Q: What does rVV10 give for Ni3Si (space group Pm-3m)?
A: The net magnetic moment μ is 0.00 μB/atom.

Q: What does HSEsol give for AlVTe2O8 (space group #14)?
A: The theoretical lowest direct bandgap is 4.08 eV.
In experiments on it, the band gap is 2.9 eV (UV-vis diffuse reflectance).

Task: estimate the revPBE result for alpha-NiS.
Answer: a 3.481 angstrom and cell parameter along the c axis 5.269 angstrom
Measurements on it find a = 3.45, c = 5.37 Å (NiAs type, 0 K, low-temperature antiferromagnetic phase, at absolute zero).

Task: estimate the DFT (r2SCAN) result for perite (PbBiO2Cl).
Answer: E_form -1.43 eV atom⁻¹

Q: What does PBE0 give for K2AgIn3Se6 (space group #15) (using the r2SCAN-rVV10 relaxed structure)?
A: The theoretical lowest direct bandgap is 2.76 eV.

Q: What does LAK give for PtTe (space group R-3m)?
A: The a is 4.048 angstrom and the cell parameter along the c axis is 21.710 angstrom.
When it is measured, a = 3.958, c = 19.819 Å (295 K, powder X-ray diffraction).

Task: estimate the HISS result for K2CuIn3Se6 (space group #15) (using the r2SCAN-rVV10 relaxed structure).
Answer: theoretical lowest direct bandgap 2.25 eV

Q: What does BLYP give for Cs2W3O9(TeO3) (space group #173)?
A: The elastic modulus C33 is 34.3 GPa, the elastic modulus C44 is 9.7 GPa and the elastic modulus C66 is 33.1 GPa.

Task: estimate the PBE0 result for alpha-GaF3.
Answer: theoretical energy gap 8.29 eV
In the lab, it shows a band gap of 9.8 eV.

Q: What does optB86b-vdW give for SrGeO3 (space group Pm-3m)?
A: The volume is 11.2 Å³/atom.
Measurements on SrGeO3 (C2/c) find a volume of 15.91 Å³/atom (293 K, diffraction).

Task: estimate the hybrid DFT (HSE06) result for B2 TiNi.
Answer: a 3.023 angstrom
In experiments on TiNi (Pm-3m), a = 3.01 Å (A2, probably ordered as B2 type).

Q: What does MS2 give for Hf3Si2 (space group #127)?
A: The volume is 17.6 Å³/atom.

Task: estimate the DFT (r2SCAN) result for phenacite-type Li2MoO4 (using r2SCAN+D4 cell and atomic positions).
Answer: electronic dielectric constant 2.80

Q: What does revTPSS give for chalcopyrite AgFeSe2 (remark: in its own antiferromagnetic order)?
A: The net magnetic moment μ is 0.00 μB/atom.

Q: What does PBE+D3 give for Rb (space group #229)?
A: The a is 5.553 angstrom.
Measurements on Rb (Im-3m) find a = 5.62 Å (bcc).

Task: estimate the r2SCAN-L result for NaCl-type SrTe.
Answer: volume 37.2 Å³/atom

Q: What does OFR2 give for B19 TiPt?
A: The net magnetic moment μ is 0.00 μB/atom.

Task: estimate the DFT-PBEsol result for Gd4GaSbS9 (space group Aea2).
Answer: E_form -1.62 eV atom⁻¹

Q: What does HISS give for M-type hexaferrite BaFe12O19 (at the r2SCAN+U geometry)?
A: The theoretical energy gap is 3.56 eV.

Task: estimate the MS2 result for NaMgF3 (space group Pnma).
Answer: bulk elastic modulus 77 GPa
When NaMgF3 (Pnma) is measured, the bulk modulus is 75.6 GPa (single crystal, Brillouin scattering).

Q: What does RPBE give for double perovskite Sr2InNbO6 (space group #14) (remark: of the electrons alone, at long wavelengths)?
A: The index of refraction is 2.18 and the n_max − n_min is 0.00942.

Task: estimate the optB86b-vdW result for MoBr3 (space group #59).
Answer: a 6.021 angstrom, lattice parameter b 11.397 angstrom and cell parameter along the c axis 6.589 angstrom
Experimentally, it has a = 6.077, b = 11.442, c = 6.605 Å (298 K, diffraction, on the paper's own axes).

Task: estimate the vdW-DF-cx result for YbAgGe (space group #189).
Answer: elastic modulus C33 109 GPa, elastic modulus C44 56.0 GPa and elastic modulus C66 34.1 GPa
When it is measured, the C33 is 39.7 GPa (ZrNiAl type, single crystal, 4.2 K, ultrasonic phase comparison), the C44 is 34.4 GPa (single crystal, 4.2 K, zero magnetic field, ultrasonic phase comparison) and the C66 is 25 GPa (ZrNiAl type, single crystal, 4.2 K, ultrasonic phase comparison).

Q: What does revPBE+D3 give for rock-salt UO (remark: in its own antiferromagnetic order)?
A: The net magnetic moment μ is 0.00 μB/atom.